Simulation summary

[r²SCAN] BaAuO2 (space group Cmmm): calculated band gap = 0.0 eV
[LDA] YCoIn5 (space group P4/mmm), +2.4% uniaxial strain along [001], other dimensions held: calculated band gap = 0.0 eV
[HSE] ordered MgZr0.5Ti0.5O3 (space group R3), (11-20)-plane biaxial strain: +2%: calculated band gap = 5.2 eV
[GGA-PBEsol] cubic NaTaO3 (space group Pm-3m): calculated band gap = 2.2 eV; vs expt.: NaTaO3 (perovskite, Pnma): band gap 4.0 eV (powder, diffuse reflectance)